Task: estimate the r²SCAN+U+rVV10 result for VCl3 [No. 15].
Answer: calculated Eg 1.5 eV
Experiment gives VCl3 (R-3) a band gap of 2.08 eV (film, 1 layer, 4.3 K, scanning tunnelling spectroscopy).

Task: estimate the r²SCAN+U result for FeBaO3 [No. 164].
Answer: ΔHf -2.1 eV atom⁻¹

Q: What does r²SCAN+rVV10 with independent particles and HSE06's gap, where absorption reaches 1 per μm give for Y2Te3 [No. 62] (gap: HSE06, wavelength: 589, thickness: 500)?
A: The photon energy at which the absorption coefficient reaches 1 μm⁻¹ is 1.20 eV.

Q: What does DFT-PBE give for CoPS [No. 29]?
A: The cell volume per atom is 13 Å³ per atom.

Task: estimate the DFT-r2SCAN result for WBaRa2O6 [No. 87].
Answer: ΔHf -2.9 eV atom⁻¹

Task: estimate the r²SCAN+rVV10 result for Li7N2Br [No. 160].
Answer: calculated minimum direct band gap 1.94 eV

Q: What does DFT-r2SCAN give for cristobalite-type BAsO4 [No. 82]?
A: The density is 3.63 g/cc, the decomposition energy ΔEd (compound minus competing phases) is -60 meV/atom and the cohesive energy (E_coh) is 5.23 eV atom⁻¹.
In the lab, it shows a density of 3.64 g/cm³.

Task: estimate the DFT-r2SCAN result for InNaS2 [No. 166].
Answer: density 3.99 g/cc, decomposition energy ΔEd (compound minus competing phases) -72 meV/atom and cohesive energy (E_coh) 3.45 eV atom⁻¹

Q: What does DFT-r2SCAN give for Al2Mn2La [No. 139]?
A: The ΔHf is -0.3 eV atom⁻¹.

Q: What does DFT-HSE06 give for WBi2O6 [No. 41]?
A: The calculated Eg is 3.2 eV.

Task: estimate the r²SCAN+rVV10 result for MnP2O6 [No. 5].
Answer: maximum atomic magnetic moment μ_max 4.04 μB, μ0M 0.00 T and E(lowest non-FM order) − E(FM) -1 meV per magnetic atom

Q: What does r²SCAN+U give for Na2Fe3O5 [P1]?
A: The density is 4.67 g/cc and the decomposition energy ΔEd (compound minus competing phases) is 16 meV/atom.

Q: What does DFT-r2SCAN give for GdN3Se [No. 221]?
A: The net spin moment is 1.4 μB/atom.

Task: estimate the DFT-r2SCAN result for Mo6AgS8 Chevrel phase.
Answer: density 5.69 g/cc, decomposition energy ΔEd (compound minus competing phases) 31 meV/atom, cohesive energy (E_coh) 4.77 eV atom⁻¹ and electronic density of states at the Fermi level N(EF) 0.53 per eV per atom

Task: estimate the r²SCAN+rVV10 result for NiCs2O3 [No. 12].
Answer: cell volume per atom 21 Å³ per atom

Task: estimate the DFT-HSE06 result for ZnMgLi5N3 [No. 160].
Answer: calculated minimum direct band gap 2.44 eV

Q: What does r²SCAN+U give for MnI2 [P-3m1]?
A: The net spin moment is 0.0 μB/atom.

Q: What does r²SCAN+U give for FeNdBa2O5 [No. 14]?
A: The cell volume per atom is 17 Å³ per atom.

Q: What does DFT-r2SCAN give for GaNi5CaSi2 [No. 63]?
A: The calculated Eg is 0.0 eV.

Task: estimate the DFT-r2SCAN result for RbCdBi [P63/mmc].
Answer: net spin moment 0.0 μB/atom

Task: estimate the DFT-r2SCAN result for Sc2ZnSi2 [P4/mbm].
Answer: ΔHf -0.7 eV atom⁻¹

Q: What does DFT-r2SCAN give for Li5Mn2N4 [P-42m]?
A: The ΔHf is -0.6 eV atom⁻¹.

Q: What does DFT-r2SCAN give for Au2BaSi2 [No. 139]?
A: The cell volume per atom is 21 Å³ per atom.

Task: estimate the DFT-r2SCAN result for Hf2FeBe3 [P63/mmc].
Answer: net spin moment 0.0 μB/atom